{"formula": "CaSr₂F₆", "sg": "Immm", "xc": "r2SCAN meta-GGA", "density [g/cm³]": 3.99, "energy above competing phases [meV/atom]": 12, "cohesive energy [eV/atom]": 5.45}
{"formula": "Hg₃Mg₈SrSe₁₂", "sg": "P1", "case": "(011) surface plane", "xc": "r2SCAN meta-GGA", "surface energy [J/m2]": 0.49}
{"formula": "Al₆AuY₂Ge₄", "sg": "R-3m", "xc": "r2SCAN meta-GGA", "calculated band gap [eV]": 0.00}
{"formula": "SrSe2S", "sg": "P-421m", "xc": "HSE06 hybrid DFT", "calculated least direct gap [eV]": 2.10, "calculated band gap with spin-orbit coupling [eV]": 1.96}
{"formula": "NdCuS2", "sg": "P21/c", "case": "(102) surface", "xc": "r2SCAN+rVV10", "remark": "4f levels left out", "ionization potential [eV]": 4.67}
{"formula": "Y8TiSi7O28", "sg": "Cm", "case": "no spin", "xc": "r2SCAN0", "volume [Å³/atom]": 13.1}
{"formula": "CuNiY", "sg": "Pmma", "xc": "r2SCAN meta-GGA", "formation energy [eV/atom]": -0.28}
{"formula": "Zn₄Sr₃Ge₄", "sg": "Immm", "case": "(114) surface plane", "xc": "r2SCAN meta-GGA", "work function [eV]": 3.57}
{"formula": "Ga₃Ni₂Ca₃", "sg": "Cmcm", "xc": "r2SCAN meta-GGA", "magnetic moment [μB/atom]": 0.00}
{"formula": "olivine lithium manganese arsenate", "xc": "r2SCAN+U", "magnetic moment [μB/atom]": 0.00}
{"formula": "α-quartz-type gallium orthoarsenate", "sg": "P3₁21", "xc": "TASK", "calculated band gap [eV]": 5.33}
{"formula": "MAX-phase GaMn₂C", "case": "(0001) surface plane, slab: large", "xc": "r2SCAN meta-GGA", "adsorption energy of N by r2SCAN [eV]": -0.43, "adsorption energy of O by r2SCAN [eV]": -1.24, "adsorption energy of N less that of O by r2SCAN [eV]": 0.815}
{"formula": "Mg₂Sr₂P₃", "sg": "C2/m", "xc": "r2SCAN meta-GGA", "formation energy [eV/atom]": -1.15}
{"formula": "Co₂CaO₄", "sg": "Pmmn", "xc": "r2SCAN+U", "energy of a vacancy of O in a face [eV]": 2.08}
{"formula": "TmNi2Ge2", "sg": "I4/mmm", "case": "(103) surface, no spin", "xc": "r2SCAN meta-GGA", "surface energy [J/m2]": 1.20}
{"formula": "scheelite scandium orthovanadate", "xc": "evGW0 from r2SCAN", "least direct gap by evGW0 [eV]": 4.55, "experimental value": "ScVO4 (I41/amd): optical gap = 3.49 eV (77 K, lowest band of the luminescence excitation spectrum)"}